Computed values

We ran DFT (PBEsol) on tetragonal Ca2AuCu4As3 (P-4m2) (under biaxial strain of +1.2% in the (001) plane) and found that its average volume per atom is 18 Å³ per atom.
When Y4CoPtPd (P2/m) is calculated with r2SCAN meta-GGA, the average volume per atom is 23 Å³ per atom.
We ran DFT (PBEsol) on tetragonal YScAu2Cd2 (P4/mmm) (under biaxial strain of +1.5% in the (110) plane) and found that its average volume per atom is 21 Å³ per atom.
Measurements on unstrained BaFe4O7 (P63/m) find a volume of 13.27 Å³/atom (diffraction). When hexagonal BaFe4O7 (P6_3/m) (+0.75% uniaxial deformation along [1-100]) is calculated with DFT (PBEsol) (remark: not the ground state; doubtful), the average volume per atom is 12 Å³ per atom.
When Ru7Pt (Fmm2) (+2% uniaxial strain along [010]) is calculated with GFN1-xTB (tight binding), the average volume per atom is 15 Å³ per atom.
We ran r²SCAN+D3(BJ) on trigonal Ge2Sn2S5Se3 (P3m1) (at 2 GPa) and found that its average volume per atom is 21 Å³ per atom.
We ran r²SCAN+D3(BJ) on monoclinic Hf3SSe3Te2 (Cm) (under biaxial strain of +1.6% in the (100) plane) and found that its average volume per atom is 27 Å³ per atom.
When TiMo3SSe7 (Cm) (at 2 GPa) is calculated with GFN1-xTB (tight binding), the average volume per atom is 19 Å³ per atom.
We ran DFT (PBEsol) on rhombohedral In3Al5P6As2 (R3m) and found that its average volume per atom is 23 Å³ per atom.
We ran r2SCAN meta-GGA on trigonal YScAu2Si2 (P3m1) (at 12 GPa) and found that its average volume per atom is 17 Å³ per atom.
When orthorhombic LaTaN2O (Fmmm) is calculated with r2SCAN meta-GGA, the average volume per atom is 13 Å³ per atom.
When orthorhombic W2IrPt (Pmmm) is calculated with DFT-LDA, the average volume per atom is 15 Å³ per atom.
When tetragonal HgZn4S5 (I-4) is calculated with HSE06 hybrid DFT, the average volume per atom is 21 Å³ per atom.
When Y5Mo2O12 (C2/m) is measured, the volume is 13.10 Å³/atom (diffraction). We ran DFT (PBEsol) on monoclinic Y5Mo2O12 (C2/m) and found that its average volume per atom is 13 Å³ per atom.
When orthorhombic MoCo6Ti5 (Cmmm) is calculated with DFT (PBEsol), the average volume per atom is 13 Å³ per atom.
We ran r2SCAN meta-GGA on cubic Laves phase CaNi2 and found that its average volume per atom is 15 Å³ per atom.